DFT results

Task: estimate the HSE06 result for Cs2TiW3O12 [R-3m].
Answer: calculated electronic band gap 3.86 eV
In the lab, CsTi0.5W1.5O6 (alloy, Fd-3m) shows a band gap of 3.5 eV (diffuse reflectance).

Q: What does r2SCANh give for Ba4CaSn11O16 [Pm]?
A: The calculated electronic band gap is 2.78 eV.

Task: estimate the an optimally tuned hybrid result for TiO(SO4) [P212121].
Answer: calculated electronic band gap 4.86 eV

Task: estimate the DD-r2SCANH with spin-orbit coupling result for Ti3SnO8 [P2].
Answer: calculated electronic band gap 4.36 eV

Task: estimate the HSE06 result for SbBr3 [Pnma].
Answer: calculated electronic band gap 3.79 eV

Task: estimate the r²SCAN result for Ag16Hg8AuGe7S32 [P1].
Answer: calculated electronic band gap 0.10 eV

Task: estimate the HSE06 result for MgP2 [P43212].
Answer: calculated electronic band gap 2.15 eV

Q: What does HSE06 give for La12Ga20O47Te [P1]?
A: The calculated electronic band gap is 3.16 eV.

Q: What does HSE06 give for strontium lutetium oxide (SrLu2O4) [Pnma]?
A: The calculated electronic band gap is 5.32 eV.

Task: estimate the HSE06 result for kesterite-type copper magnesium tin selenide.
Answer: calculated electronic band gap 0.97 eV

Q: What does HSE06 give for Rb2CaP2O6 [R-3m]?
A: The calculated electronic band gap is 6.35 eV.

Q: What does HSE06+D3 give for BiTeO4 [Cc]?
A: The calculated electronic band gap is 3.97 eV.

Task: estimate the HSE06 result for MgScGaO4 [R3m].
Answer: calculated electronic band gap 5.01 eV

Task: estimate the HSE06 result for MgGa2GeN4 [I-42m].
Answer: calculated electronic band gap 3.40 eV

Q: What does HSE06 give for Mg3UN4 [P2/c]?
A: The calculated electronic band gap is 2.75 eV.

Task: estimate the HSE06 result for Ca2MoO5 [P1].
Answer: calculated electronic band gap 3.48 eV

Task: estimate the r²SCAN result for Hf3Al3C5 [P63/mmc].
Answer: calculated electronic band gap 0.00 eV

Task: estimate the r²SCAN result for Lu16HfZr15O56 [Cm].
Answer: calculated electronic band gap 4.64 eV

Q: What does G0W0 with spin-orbit coupling give for monoclinic gallium oxide?
A: The calculated electronic band gap is 4.84 eV.
Experiment gives it a band gap of 4.7 eV (β).

Q: What does G0W0 with spin-orbit coupling give for AgIn4GaSe8 [P-42m]?
A: The calculated electronic band gap is 1.47 eV.

Task: estimate the HSE06 result for NiSn(BO3)2 [R-3].
Answer: calculated electronic band gap 5.20 eV

Q: What does r²SCAN give for Ba24Hf5ReO36 [P-3]?
A: The calculated electronic band gap is 1.46 eV.

Task: estimate the DD-r2SCANH with spin-orbit coupling result for LiCu7Ga8O16 [P1].
Answer: calculated electronic band gap 1.69 eV

Task: estimate the G0W0 with spin-orbit coupling result for Zn3MoN4 [Pmn21].
Answer: calculated electronic band gap 3.33 eV

Task: estimate the GW (G₀W₀@HSE06) result for bismuth telluride (Bi2Te3) [R-3m] (start: HSE06).
Answer: calculated electronic band gap 0.69 eV
As measured, it has a band gap of 0.15 eV (300 K).

Q: What does HSE06 give for AgAlTeS [Cc]?
A: The calculated electronic band gap is 2.40 eV.

Q: What does HSE06 give for BaIn2Se4 [Fddd]?
A: The calculated electronic band gap is 2.69 eV.
As measured, it has a band gap of 2.62 eV (single crystal, 11 K, optical energy gap).

Task: estimate the HSE06 result for ordered TlTe0.5S1.5 [Pnma].
Answer: calculated electronic band gap 1.71 eV
Measurements on it find a smallest direct gap of 1.61 eV (UV/Vis/NIR absorption).

Q: What does r²SCAN give for GdPb [P4/mmm]?
A: The calculated electronic band gap is 0.00 eV.

Q: What does r²SCAN give for calcium polonide (CaPo) [Fm-3m]?
A: The calculated electronic band gap is 1.80 eV.

Task: estimate the r2SCAN+rVV10 result for CdZn2S3 [Cc].
Answer: calculated electronic band gap 2.18 eV

Task: estimate the HSE06 result for Ag2HgGeTe2Se2 [C2].
Answer: calculated electronic band gap 0.58 eV